{"formula": "Ti3SrBa2O9", "sg": "P4/mmm", "xc": "SCAN", "computed band gap Eg [eV]": 2.21}
{"formula": "CoNiGeSi", "sg": "Pmn21", "xc": "LDA", "cell parameter a [Å]": 3.200, "cell parameter along the b axis [Å]": 5.209, "lattice parameter c [Å]": 5.744, "density ρ [g/cm^3]": 7.573, "average nearest-neighbor distance [Å]": 2.263, "shortest center-to-vertex distance in the Ge coordination polyhedron [Å]": 2.304}
{"formula": "TaP", "sg": "Fm-3m", "xc": "MS2", "remark": "without LO-TO splitting", "highest Γ-point phonon frequency [cm-1]": 264, "measured": "TaP (non-centrosymmetric body-centred tetragonal (NbAs type), I41md): highest zone-centre phonon = 410.9 cm⁻¹ (single crystal, 300 K, polarized micro-Raman)"}
{"formula": "SnGe3SSe3", "sg": "Pm", "xc": "GLLB-SC", "conduction-band effective mass [m_e]": 0.40}
{"formula": "Ag7In3", "sg": "C2", "xc": "revTPSS", "computed band gap Eg [eV]": 0.00}
{"formula": "GeNiSi", "sg": "F-43m", "xc": "PBE", "N(E) within ~0.2 eV of EF [states/eV per atom]": 0.350, "avg. Fermi velocity vF [10⁵ m/s]": 7.482}
{"formula": "CaBe2Ge2-type Pt2SrAs2", "case": "+1.5% uniaxial deformation along [100]", "xc": "PBE", "remark": "doubtful: the k-mesh, or the interpolation on it, may be too coarse", "N(E) within ~0.2 eV of EF [states/eV per atom]": 0.608}
{"formula": "ScIn3C3", "sg": "P-6m2", "xc": "PBEsol", "remark": "without LO-TO splitting", "highest Γ-point phonon frequency [cm-1]": 522}
{"formula": "VZr2N3", "sg": "Immm", "xc": "PBEsol", "formation energy [eV atom⁻¹]": -1.63}
{"formula": "BiSbAs2O10", "sg": "P-1", "xc": "LAK", "computed band gap Eg [eV]": 1.48}
{"formula": "PbAlLa6", "sg": "P4/mmm", "xc": "PET-OMat-S (machine-learned potential)", "frequency of the lowest Γ-point optical mode (negative values denote imaginary frequencies) [cm-1]": 37.50}
{"formula": "PtNi5", "sg": "P2/m", "xc": "PBE", "volume per atom [A^3/atom]": 11.8}
{"formula": "ZrSiC2", "sg": "P3m1", "case": "-2% (0001) biaxial strain", "xc": "MACE-MPA-0 (machine-learned potential)", "strain energy [meV/atom]": 9.492, "average in-plane stress (σxx + σyy)/2 (tensile > 0) [GPa]": -5.903}
{"formula": "TiSi3O8", "sg": "P2/m", "xc": "PBE", "harmonic average of the effective mass of holes over crystal directions [m_e]": 1.663, "G_Hill [GPa]": 169.0, "aggregate Young's modulus Y (VRH) [GPa]": 414.0, "Poisson's ratio (Hill)": 0.225, "aggregate compressional wave velocity VP [km s⁻¹]": 10.71}
{"formula": "TaSi2", "sg": "Fm-3m", "xc": "LDA", "remark": "doubtful: it includes the strain energy of another functional's geometry", "ΔE relative to Fddd [meV/atom]": 924.8}
{"formula": "LiAsF6", "sg": "R-3", "case": "+3.38% shear deformation between [11-20] and [1-100]", "xc": "GW (G₀W₀@PBE)", "computed band gap Eg [eV]": 9.98}
{"formula": "SnSi3Ge4", "sg": "Amm2", "xc": "PET-MAD-S 1.6 (machine-learned potential)", "volume per atom [A^3/atom]": 23.1}
{"formula": "InSb-IV", "sg": "Cmcm", "case": "+1.6% uniaxial deformation along [001]", "xc": "MACE-MPA-0 (machine-learned potential)", "remark": "doubtful: it relaxed to a cell whose proportions differ from the given one's by over 8%", "strain energy [meV/atom]": 0.539, "longitudinal stress in uniaxial tension (+) or compression (−) [GPa]": 0.352}
{"formula": "In6GaP7", "sg": "R3m", "case": "-2.4% (0001) biaxial strain", "xc": "PBEsol", "cell parameter a [Å]": 4.016, "lattice parameter c [Å]": 71.63, "density ρ [g/cm^3]": 4.858, "average nearest-neighbor distance [Å]": 2.474, "shortest center-to-vertex distance in the In coordination polyhedron [Å]": 2.498, "distance from indium to the furthest atom in its first coordination sphere [Å]": 2.545}
{"formula": "Mn4Cr8Ge3Si", "sg": "R-3m", "xc": "PBE", "volume per atom [A^3/atom]": 12.7}
{"formula": "AlB3N4", "sg": "P3m1", "case": "ε_biax = +2% in the (11-20) plane, all other strains zero", "xc": "r²SCAN+D4", "conduction-band effective mass [m_e]": 0.78}
{"formula": "L12 Pd3Fe", "sg": "Pm-3m", "xc": "PBE", "incompressibility [GPa]": 169, "measured": "bulk modulus = 188 GPa (atomically ordered cubic (Cu3Au type), single crystal, high-pressure single-crystal neutron diffraction)"}
{"formula": "Zn2SnCdO4", "sg": "Imm2", "xc": "PBEsol", "formation energy [eV atom⁻¹]": -1.06}
{"formula": "CdCuO2", "sg": "R3m", "xc": "PBE", "N(E) within ~0.2 eV of EF [states/eV per atom]": 0.811, "avg. Fermi velocity vF [10⁵ m/s]": 1.810, "spin polarisation near the Fermi level [%]": -33.54, "highest spin magnetic moment among all atomic sites [μB]": 0.286}
{"formula": "GaIn3Se3S", "case": "two-dimensional structure, in-plane strain: +1.5%, biaxial", "xc": "HSE06", "computed smallest direct gap [eV]": 2.122}
{"formula": "GeSi3O8", "sg": "C2", "xc": "PET-MAD-S 1.6 (machine-learned potential)", "volume per atom [A^3/atom]": 14.4}
{"formula": "Sn2AgSb2", "sg": "P-3m1", "case": "under 2 GPa pressure", "xc": "PET-MAD-S 1.6 (machine-learned potential)", "volume per atom [A^3/atom]": 24.4}
{"formula": "AlZr2", "sg": "I4/mcm", "case": "+0.5% (001) biaxial strain", "xc": "EAM (force field)", "remark": "doubtful: it relaxed to a cell whose proportions differ from the given one's by over 8%", "strain energy [meV/atom]": 0.292, "average in-plane stress (σxx + σyy)/2 (tensile > 0) [GPa]": 0.435}
{"formula": "Ni2FePt", "sg": "Pmmm", "xc": "MACE-MPA-0 (machine-learned potential)", "remark": "not the ground state", "θD^el [K]": 365.3}
{"formula": "LiCu4PAs2", "sg": "P4/mmm", "xc": "PET-MAD-S 1.6 (machine-learned potential)", "formation energy [eV atom⁻¹]": -0.03}
{"formula": "ZnCdTe2", "sg": "P3m1", "xc": "PBE", "volume per atom [A^3/atom]": 32.8}
{"formula": "LuLaCO", "sg": "R3m", "xc": "MACE-MPA-0 (machine-learned potential)", "formation energy [eV atom⁻¹]": -1.71}